We ran r2SCAN+rVV10 on tetragonal YPd2Sb2 (1 0 0) (space group P4/nmm) (8.9-Å-thick slab) (remark: doubtful: it includes the strain energy of another functional's geometry) and found that its surface energy is 0.87 J/m2.
We ran WC on eta2-AlCu and found that its electronic density of states near the Fermi level (within about 0.2 eV) is 0.212 states/eV per atom.
When the (100) surface of TaNiAl2 (space group I-4m2) (3.7 Å film) is calculated with WC (remark: doubtful: it includes the strain energy of another functional's geometry), the surface energy is 1.85 J/m2.
When the (010) surface of FeAs2 (space group Pnnm) (14.7 Å film) is calculated with PET-OMat-S+D3(BJ) (machine-learned potential), the surface energy is 1.75 J/m2.
When the (100) surface of LaNiBN (space group P4/nmm) (3.7 Å film) is calculated with r2SCAN, the WF is 2.64 eV.
When orthorhombic RuNbO4 (space group Cmmm) is calculated with PBEsol, the mean atomic volume is 11.0 Å^3/atom.
We ran PET-OMAD-S (machine-learned potential) on a substitutional niobium impurity at the tungsten site (NbW) (site 2 of 3) in monoclinic ordered W0.5Mo0.5Si2 (space group P2) (site fraction 1/6) and found that its substitution energy is -0.72 eV.
When a film with its surfaces parallel to the (010) planes of CrAs (approximately 7 Å thick, with Sb on the outermost As sites) is calculated with PBE, the total magnetic moment per atom is 1.41 μB per atom.
When cubic EuTe (space group Fm-3m) is calculated with PBEsol, the mean atomic volume is 32.4 Å^3/atom. As measured, it has a volume of 35.68 Å³/atom (diffraction).
When MnReS4 (space group P-1) is calculated with PET-OMat-S+D3(BJ) (machine-learned potential), the E_form is -0.64 eV/atom.
We ran PBE on a substitutional gallium impurity at the germanium site (GaGe) (site 3 of 3) in hexagonal ordered Pd2Ge0.5Si0.5 (space group P-6) (site fraction 1/6) and found that its unit cell dimension a is 6.653 Å, its unit-cell parameter c is 7.003 Å, its doped-site bond distance d_avg, averaged over the 9 nearest neighbours is 2.627 Å and its per-atom volume change ΔV/V0 is 0.049 %.
We ran PBE on tetragonal WGeSi (1 0 0) (space group I4mm) (8.2-Å-thick slab) and found that its average nearest-neighbor distance ⟨dNN⟩ is 2.597 Å, its separation of the film's two opposite outermost atomic planes is 6.785 Å and its minimum nearest-neighbour distance is 2.519 Å.